PBEsol run on W4TeS7, sheet finished: formation energy = -0.65 eV per atom
r2SCAN run on lautite (CuAsS), (001) surface, 8.0 Å thick film finished: mean distance to the nearest neighbour = 2.200 Å, distance between the film's outermost nuclei = 6.936 Å, shortest distance between two atoms = 2.124 Å
PBE+D3(BJ) run on ZrSeTe (P3m1), sheet, 2 layers (remark: doubtful) finished: work function = 4.87 eV
LDA run on HfSSe (P-3m1), sheet, 1 layer finished: electron affinity = 5.28 eV
r2SCAN run on MgCdSn₂O₆ (R3), neutral Va_{Sn} center (site 2 of 2), 40 atoms/cell finished: net spin moment of the cell = 4 μB, largest spin moment on one atom = 0.547 μB
WC run on AuGaAl, (110)-oriented film, t ≈ 11 Å, outermost Al atoms replaced with In finished: work function = 4.37 eV
PBEsol run on LiCuIn₂Se₄ (I4̄), neutral Va_{Cu} center, 32 atoms/cell finished: calculated widest gap near the Fermi level = 0.736 eV, calculated gap between filled and empty levels = 0.000 eV; vs measured: undoped LiCuIn2Se4 (alloy, I-42d): band gap 1.5 eV
PBE0@PBE run on Bi₂O₂Se (I4/mmm) finished: calculated band gap = 1.76 eV
PBE run on Fe₂Co₂PdPtMnNi (R3m) finished: formation energy = 0.06 eV per atom
PBE run on RuIr(112̄0) slab (R3̄m), 4.1 Å thick film finished: surface energy = 2.82 J/m²
rev-vdW-DF2 run on MgPbO2 (P4mm), neutral Mg vacancy (site 1 of 3), 24-atom cell (remark: doubtful) finished: largest shift of a host atom = 1.402 Å
PBEsol run on PbCd₅Se₃S₂Te (Cm) finished: formation energy = -0.47 eV per atom